[MACE-MPA-0 (machine-learned potential)] TaNi6Tl (P4/mmm): atomic volume = 13.0 Å³/atom
[PBEsol] face-centered cubic Pt: atomic volume = 15.0 Å³/atom [observed: volume 15.08 Å³/atom (diffraction)]